compound, space group, system, method, remark, result, lab value
defect chalcopyrite Al₂CdS₄, -, (110) in-plane biaxial strain of -1%, rev-vdW-DF2, -, volume 22.2 Å3/atom, unstrained Al2CdS4 (I-4): volume 22.82 Å³/atom (diffraction)
S₄SbScSn, -, 2D sheet, AM05, doubtful, E_vac − E_VBM 5.32 eV, -
Al₄SSeTe₂, P3m1, under 1 GPa, PBE+D3(BJ), -, volume 25.7 Å3/atom, -
O₆PbSnSr₂, Fm3̄m, -, DFT-PBEsol, -, G_VRH 70.56 GPa; Hill-averaged Young's modulus 180.9 GPa; elastic stiffness coefficient c11 275.6 GPa; elastic stiffness coefficient c12 69.79 GPa; elastic stiffness coefficient c44 54.59 GPa; νH 0.282, -